First-principles data

Task: estimate the PBE0@PBE result for a (11-20)-oriented ordered Ga0.25Al0.75N surface (P3m1, no. 156) (film 7.8 angstroms in thickness).
Answer: calculated band gap 4.39 eV
Experiment gives Ga0.25Al0.75N (alloy, wurtzite, P63mc) a band gap of 5.25 eV (film, 300 K, deep-UV photoluminescence).

Task: estimate the r2SCAN result for the (11-20) surface of hexagonal WSi2 (P6422) (10.0 Å film).
Answer: calculated band gap 0.00 eV
When WSi2 (hexagonal, P6222) is measured, the band gap is 0.4 eV (film, thermal gap from intrinsic region above 800 K, metastable phase, sheet resistivity vs temperature).

Task: estimate the PW91 result for Hf2SrBaO6 (Imm2, no. 44).
Answer: calculated band gap 3.84 eV

Task: estimate the HSE06 result for CdZnO2 (P-4m2).
Answer: calculated band gap 1.46 eV

Q: What does PBE give for a (101)-oriented tetragonal zirconium oxysulfide surface (film 9.3 angstroms in thickness)?
A: The calculated band gap is 1.40 eV.

Task: estimate the HSE06@PBE result for a (010)-oriented lead sulfite surface (P2_1/m, no. 11) (film 5.3 angstroms in thickness).
Answer: calculated band gap 4.39 eV

Task: estimate the HSE06@PBE result for a (100)-oriented MgSr2B2S6 surface (C2/m, no. 12) (film 9.7 angstroms in thickness).
Answer: calculated band gap 2.71 eV

Task: estimate the PBE result for a (11-20)-oriented Ga4InP3As2 surface (R3m, no. 160) (film 6.0 angstroms in thickness).
Answer: calculated band gap 0.53 eV

Task: estimate the PBEsol result for ordered AlAs0.25P0.75 (P-43m, no. 215).
Answer: calculated band gap 1.15 eV

Task: estimate the PBE result for an atomically thin sheet of In4TeSe2S (Cm, no. 8) (thickness of 2 layers).
Answer: calculated band gap 1.02 eV

Task: estimate the r2SCAN result for GST124 (R3m, no. 160).
Answer: calculated band gap 0.18 eV

Q: What does MS2 give for thallium gallium telluride (I4/mcm, no. 140)?
A: The calculated band gap is 0.30 eV.
In the lab, TlGaTe2 (I4/mcm) shows a band gap of 1.2 eV (indirect).

Q: What does HSE06@PBE give for a (100)-oriented AlGa2PAs2 surface (I-4m2, no. 119) (film 7.9 angstroms in thickness)?
A: The calculated band gap is 1.75 eV.

Task: estimate the PBE result for a (010)-oriented GaIn2Sb2As surface (Cm, no. 8) (film 4.5 angstroms in thickness).
Answer: calculated band gap 1.16 eV

Task: estimate the r2SCAN result for Al2InSb3 (P3m1, no. 156).
Answer: calculated band gap 0.92 eV

Q: What does PBE give for a thin film exposing the (110) face of gallium bismuthide (thickness ~9 Å, P replacing the outermost Bi atoms)?
A: The calculated band gap is 0.00 eV.

Task: estimate the LDA result for a thin film exposing the (111) face of potassium (~12 Å thick).
Answer: calculated band gap 0.00 eV

Task: estimate the r2SCAN result for a (110)-oriented rutile-type tungsten dioxide surface (film 7.0 angstroms in thickness).
Answer: calculated band gap 0.00 eV

Task: estimate the PBE result for yttrium orthoaluminate (R-3c, no. 167).
Answer: calculated band gap 5.08 eV

Q: What does PBEsol give for a (110)-oriented aluminum arsenide surface (film 6.1 angstroms in thickness)?
A: The calculated band gap is 0.22 eV.
As measured, bulk AlAs (F-43m) has a band gap of 2.16 eV (approximate).

Q: What does PBEsol give for AlCuCo (I4mm, no. 107)?
A: The calculated band gap is 0.00 eV.

Q: What does r2SCAN give for a (100)-oriented Ru2LuSi2 surface (I4/mmm, no. 139) (film 4.2 angstroms in thickness)?
A: The calculated band gap is 0.00 eV.

Task: estimate the PBE result for a thin film exposing the (100) face of tantalum arsenide (~9 Å thick).
Answer: calculated band gap 0.00 eV

Task: estimate the PBE result for the (111) surface of PdMg3 (Pm-3m) (9.6 Å film).
Answer: calculated band gap 0.00 eV